[DFT-PBE] Cs3GdI6 [P-31c]: largest atom-resolved magnetic moment = 6.92 μB, magnetization = 0.13 T, magnetic energy difference ΔE = E_other − E_FM (lowest-energy other order) = 0.0 meV per magnetic atom
[r²SCAN+U] triclinic Mn3O5 [P-1, no. 2]: volume = 10.7 Å³ per atom
[hybrid DFT (HSE06)] LaIrSe2S [Pnma]: calculated bandgap energy = 1.11 eV
[r²SCAN+U] monoclinic OsNiNa2O6 [P21/c, no. 14]: calculated direct band gap = 1.30 eV
[hybrid DFT (HSE06)] rhombohedral PbAl2O7B2 [R32, no. 155]: magnetic moment = 0.00 μB/atom
[HSE06 with spin-orbit coupling] tetragonal mercury gallium selenide [I-42m, no. 121]: overall weight of one spin axis in the CB-edge spin texture with the HSE06 hybrid functional = 50 %, valley splitting at the valence band maximum (HSE06) = 0.000 meV, HSE06+SOC band gap indirectness (E_dir − E_g) = 0.00 eV
[r²SCAN+U] Ca2FeO3Br [P4/nmm]: E_form = -2.54 eV per atom
[DFT (r2SCAN)] CeBC [Cmcm]: bulk modulus B = 140 GPa
[hybrid DFT (HSE06)] tetragonal thorium nitride chloride [P4/nmm, no. 129]: calculated bandgap energy = 3.70 eV [measured: band gap = 3.79 eV (UV-vis diffuse reflectance)]
[DFT (r2SCAN)] monoclinic PdBF7 [P2/c, no. 13]: magnetic moment = 0.00 μB/atom
[DFT (r2SCAN)] orthorhombic RuKO3 [Cmcm, no. 63]: crystallographic density D_x = 4.67 g/cm³, cohesive energy E_c = 4.46 eV per atom
[DFT (r2SCAN)] rhombohedral Ti4Li5F18 [R-3, no. 148]: crystallographic density D_x = 2.37 g/cm³, E_compound − E_competing phases = 88 meV atom⁻¹, cohesive energy E_c = 4.99 eV per atom, electronic DOS g(E_F) = 0.12 per eV per atom